Calculated properties

- InGa2BAs4 (P3m1): GFN1-xTB (tight binding) mean atomic volume 21.6 Å^3/atom
- MgSnO3 (R3c): DFT-PBE (remark: doubtful: the cell isn't fully relaxed) mean atomic volume 11.8 Å^3/atom
- D022 MoAl3: DFT (r2SCAN) mean atomic volume 14.9 Å^3/atom [experiment: MoAl3 (Cm): volume 15.11 Å³/atom (diffraction)]
- zincblende CdSe (F-43m, #216), +3% uniaxial strain along [001]: vdW-DF-C09 mean atomic volume 28.6 Å^3/atom [experiment: unstrained CdSe (P63mc): volume 28.05 Å³/atom (diffraction)]
- BaCu3Mn4O12 (Im-3, #204): PBE+U mean atomic volume 10.6 Å^3/atom
- InGa3O6 (Cm, #8): MACE-MPA-0 (machine-learned potential) mean atomic volume 11.9 Å^3/atom
- ScInAl2O6 (R3, #146): SevenNet-l3i5 (machine-learned potential) mean atomic volume 10.3 Å^3/atom
- Cd5SeTe4 (I-4, #82), +1.5% uniaxial strain along [110]: DFT (LDA) mean atomic volume 32.3 Å^3/atom